Calculated properties

- InGa2Al2As5 (I-4m2), +2% biaxial strain in the (001) plane: r2SCAN+D3(BJ) calculated lowest direct band-gap energy E$_{dir}$ 0.928 eV
- MgPb$_2$S$_2$Se (Imm2): DFT (PBEsol) calculated lowest direct band-gap energy E$_{dir}$ 1.049 eV
- InN$_5$Sc$_4$ (I4/m), (001) biaxial strain, ε = +1%: HSE06 hybrid DFT calculated lowest direct band-gap energy E$_{dir}$ 2.575 eV
- F$_6$NNa (Fm$\bar{3}$m): AM05 calculated lowest direct band-gap energy E$_{dir}$ 1.563 eV
- Al$_3$GaSb$_4$ (P$\bar{4}$3m): B3LYP calculated lowest direct band-gap energy E$_{dir}$ 1.739 eV
- Ga$_2$SeTe (P$\bar{6}$m2), at 2 GPa: HSE06 hybrid DFT calculated lowest direct band-gap energy E$_{dir}$ 0.987 eV [experimental value: GaTe0.5Se0.5 (alloy, monoclinic, C2/m): band gap = 1.8 eV (nanostructure, photoluminescence)]
- AlIn$_2$N$_3$ (P$\bar{3}$m1): GW (G0W0 from LDA) calculated lowest direct band-gap energy E$_{dir}$ 1.757 eV
- rock-salt AgCl (Fm$\bar{3}$m), uniaxial strain ε = -0.8% along [001]: GFN1-xTB (tight binding) calculated lowest direct band-gap energy E$_{dir}$ 3.136 eV [experimental value: unstrained AgCl (Fm-3m): smallest direct gap = 5.15 eV (single crystal, direct transition at zone centre)]
- GeSc$_2$SeTe$_3$ (Imm2): r2SCAN meta-GGA calculated lowest direct band-gap energy E$_{dir}$ 0.592 eV
- BaHfO$_6$SrZr (P4/nmm): PBE0@PBE calculated lowest direct band-gap energy E$_{dir}$ 5.971 eV
- AgNaTe (Pnma), at 8 GPa: HSE06@PBE calculated lowest direct band-gap energy E$_{dir}$ 1.480 eV
- Cd$_2$SSe (P3m1): PBEsol+D3(BJ) calculated lowest direct band-gap energy E$_{dir}$ 0.744 eV
- AlAs$_2$Ga (P3m1): GW (G0W0 from PBE) calculated lowest direct band-gap energy E$_{dir}$ 1.777 eV
- Hf3ZrO8 (Amm2): HSEsol calculated lowest direct band-gap energy E$_{dir}$ 6.108 eV
- O$_3$PbRb$_2$ (Cmcm), uniaxial strain ε = -0.8% along [100]: HSE06@PBE calculated lowest direct band-gap energy E$_{dir}$ 2.832 eV
- Al$_2$B$_3$N$_5$ (Cm), (001) biaxial strain, ε = -1.5%: HSE06 hybrid DFT calculated lowest direct band-gap energy E$_{dir}$ 4.355 eV
- sillimanite (Al$_2$O$_5$Si) (Pnma): HSE06@PBE calculated lowest direct band-gap energy E$_{dir}$ 7.260 eV [experimental value: band gap = 9.1 eV (single crystal, XPS valence edge plus core-level electron energy loss onset)]
- Li$_2$N$_2$Th (P$\bar{3}$), at 6 GPa: AM05 calculated lowest direct band-gap energy E$_{dir}$ 2.327 eV
- pyrochlore AgO$_3$Ta (Fd$\bar{3}$m), (110) biaxial strain, ε = -1.2%: DFT (PBE) calculated lowest direct band-gap energy E$_{dir}$ 1.510 eV
- Mg2Zn5O7 (R3m), at 12 GPa: DFT (PBEsol) calculated lowest direct band-gap energy E$_{dir}$ 1.070 eV
- BaO$_6$PbSnTi (F$\bar{4}$3m), uniaxial strain ε = -2.4% along [001]: HSEsol calculated lowest direct band-gap energy E$_{dir}$ 4.329 eV
- Al$_3$InO$_6$ (Cm), same cell size and shape as GaAl$_3$O$_6$: r2SCAN meta-GGA calculated lowest direct band-gap energy E$_{dir}$ 3.530 eV
- Mg$_2$S$_3$Zn (P3m1): HSE06 hybrid DFT calculated lowest direct band-gap energy E$_{dir}$ 3.704 eV
- nitratine (NNaO$_3$) (R$\bar{3}$c), uniaxial strain ε = -1% along [11$\bar{2}$0]: DFT (PBEsol) calculated lowest direct band-gap energy E$_{dir}$ 3.287 eV